Calculations on an As_S center (site 2 of 2) in Sc₃InS₆ (No. 146) (x_As = 4.17%) with TASK yield a theoretical largest gap near EF of 1.077 eV and a theoretical occupied-unoccupied gap of 1.077 eV.
Calculations on a neutral Hᵢ center in InGa₇As₈ (No. 6) (simulation box of 32 atoms) with HSE06 yield a theoretical largest gap near EF of 0.756 eV and a theoretical occupied-unoccupied gap of 0.000 eV.
Calculations on a Pt_Ca center in brownmillerite-type Ca₂Al₂O₅ (1 in every 8 substituted) with PBEsol yield a theoretical largest gap near EF of 1.972 eV and a theoretical occupied-unoccupied gap of 1.972 eV.
Calculations on Ca₄Y₇PbO₁₆ (No. 5) (intermediate pair configuration) with B1WC yield a theoretical largest gap near EF of 2.584 eV and a theoretical occupied-unoccupied gap of 2.584 eV.
Calculations on LaO₂ (No. 71) with AM05 yield a theoretical largest gap near EF of 2.887 eV and a theoretical occupied-unoccupied gap of 2.887 eV.
Calculations on a neutral Va_La center (site 1 of 4) in La₄Y₂O₉ (No. 8) (simulation box of 30 atoms) with HSE06 yield a theoretical largest gap near EF of 2.734 eV, a theoretical occupied-unoccupied gap of 2.065 eV, a total magnetic moment per cell of 3 Bohr magnetons and a largest local magnetic moment (spin contribution) of 0.776 Bohr magnetons.
Calculations on Hg2GeSe4 (I-4) with HSE06 yield a theoretical largest gap near EF of 1.289 eV and a theoretical occupied-unoccupied gap of 1.289 eV. Experimentally, it has a band gap of 1.17 eV (low-temperature tetragonal).
With HSE06, we obtain for a La_Y center in Y₃InO₆ (No. 148) (1 in every 12 substituted) a theoretical largest gap near EF of 5.158 eV and a theoretical occupied-unoccupied gap of 5.158 eV. As measured, Y1.5In0.5O3 (alloy, Ia-3) has a band gap of 4.7 eV (film, UV-vis transmission).
Calculations on Cd₈S₃Se₃Te₂ (No. 6) with r²SCAN+rVV10 yield a theoretical largest gap near EF of 0.826 eV and a theoretical occupied-unoccupied gap of 0.826 eV.
Calculations on Ge substituting for S in orthorhombic AgCNS (Pnnm) (1 in 8) with HSE06 yield a theoretical largest gap near EF of 1.294 eV. When AgCNS (C2/c) is measured, the band gap is 3.4 eV (powder, nanostructure, diffuse reflectance).
With HSE06, we obtain for InGa₃Al₂N₆ (No. 25) a theoretical largest gap near EF of 2.675 eV and a theoretical occupied-unoccupied gap of 2.675 eV.
With r2SCAN, we obtain for a Bi_S center (5-fold site) in BaLaAgS₃ (No. 63) (1 in every 18 substituted) (remark: doubtful) a theoretical largest gap near EF of 0.821 eV and a theoretical occupied-unoccupied gap of 0.000 eV.
With DD-RSH-CAM, we obtain for a neutral Va_Se center (next to 3 Pb and 3 Sn) in MgPbSnSe₃ (No. 156) (simulation box of 54 atoms) a theoretical largest gap near EF of 0.857 eV and a theoretical occupied-unoccupied gap of 0.857 eV.
With r2SCAN, we obtain for a neutral Biᵢ center in Cs₄Ag₂PBi (No. 38) (simulation box of 32 atoms) a theoretical largest gap near EF of 0.683 eV and a theoretical occupied-unoccupied gap of 0.000 eV.
Calculations on a Ta_V center in zircon-type ScVO₄ (1 in every 6 substituted) with HSE12 yield a theoretical largest gap near EF of 4.779 eV and a theoretical occupied-unoccupied gap of 4.779 eV. As measured, undoped ScVO4 (I41/amd) has an optical gap of 3.49 eV (77 K, lowest band of the luminescence excitation spectrum).
Calculations on In₄As₃Sb (No. 1) with HSE06 yield a theoretical largest gap near EF of 0.252 eV and a theoretical occupied-unoccupied gap of 0.252 eV.
With r2SCAN, we obtain for a Be_Si center (site 4 of 8) in 24R-SiC (x_Be = 3.12%) (remark: doubtful) a theoretical largest gap near EF of 1.430 eV. As measured, undoped SiC (24-layer polytype, R3m) has a band gap of 2.73 eV (the lowest indirect exciton gap, at an unstated temperature).
Calculations on a neutral Hg vacancy in Rb2PdHg2Cl8 (C2/m) (26-atom cell) with HSE06 yield a theoretical largest gap near EF of 2.314 eV and a theoretical occupied-unoccupied gap of 2.314 eV.
With HSE06, we obtain for an Au_Ta center in LaTaO₄ (No. 36) (1 in every 4 substituted) a theoretical largest gap near EF of 2.955 eV and a theoretical occupied-unoccupied gap of 2.955 eV.
With HSE06, we obtain for In₂Al₅GeSb₆ (No. 1) (long dopant–dopant distance) (remark: doubtful: the cells may differ in a second way, such as a distortion that only some of them made, so their differences needn't come from the stated change) a theoretical largest gap near EF of 1.300 eV.
With HSE06, we obtain for Li₂EuGeS₄ (No. 121) a theoretical largest gap near EF of 2.139 eV, a theoretical occupied-unoccupied gap of 2.139 eV and a largest local magnetic moment (spin contribution) of 6.956 Bohr magnetons. In experiments on it, the band gap is 2.54 eV.
Calculations on AlVO4 (Pnc2) with DD-RSH-CAM yield a theoretical largest gap near EF of 4.428 eV and a theoretical occupied-unoccupied gap of 4.428 eV.
With HSE06, we obtain for Al substituting for Zn (site 2 of 2) in BeZnTe2 (Cm) (1 in 8) a theoretical largest gap near EF of 2.306 eV and a theoretical occupied-unoccupied gap of 0.000 eV.
Calculations on Zn₃Ta₂O₈ (No. 15) with r²SCAN+D3(BJ) yield a theoretical largest gap near EF of 4.313 eV and a theoretical occupied-unoccupied gap of 4.313 eV. Measurements on it find a band gap of 4.5 eV (powder, UV-Vis diffuse reflectance).
With r2SCAN, we obtain for Se substituting for Sb in K2Pb2AsSb (P3m1) (1 in 4) a theoretical largest gap near EF of 0.551 eV and a theoretical occupied-unoccupied gap of 0.000 eV.
With r²SCAN+rVV10, we obtain for a neutral Hᵢ center in W₂SeTe₃ (No. 164) (simulation box of 48 atoms) a theoretical largest gap near EF of 0.209 eV and a theoretical occupied-unoccupied gap of 0.000 eV.
With AM05, we obtain for a neutral Va_Ag center in NaY₂AgSe₄ (No. 10) (simulation box of 32 atoms) a theoretical largest gap near EF of 1.647 eV and a theoretical occupied-unoccupied gap of 0.000 eV.
Calculations on Sn substituting for Ga in Ga2S2Se (I41md) (1 in 12) with PBEsol yield a theoretical largest gap near EF of 0.913 eV and a theoretical occupied-unoccupied gap of 0.145 eV.
Calculations on a P_As center in thortveitite-type Ca₂As₂O₇ (No. 12) (1 in every 6 substituted) with DD-RSH-CAM yield a theoretical largest gap near EF of 8.347 eV and a theoretical occupied-unoccupied gap of 8.347 eV.
With LDA, we obtain for a Rh_Pb center in tetragonal PbTiO₃ (1 in every 8 substituted) a theoretical largest gap near EF of 1.412 eV and a theoretical occupied-unoccupied gap of 0.000 eV.
Calculations on a P_Ge center in MgGeO₃ ilmenite (1 in every 14 substituted) with PBEsol yield a theoretical largest gap near EF of 3.798 eV and a theoretical occupied-unoccupied gap of 0.000 eV. In experiments on undoped MgGeO3 (Pbca), the optical gap is 5.68 eV (polycrystal, 295 K, diffuse reflectance).
Calculations on a Cd_In center (site 2 of 2) in In₇AlAs₈ (No. 119) (1 in every 14 substituted) with HSE06 yield a theoretical largest gap near EF of 0.529 eV and a theoretical occupied-unoccupied gap of 0.000 eV.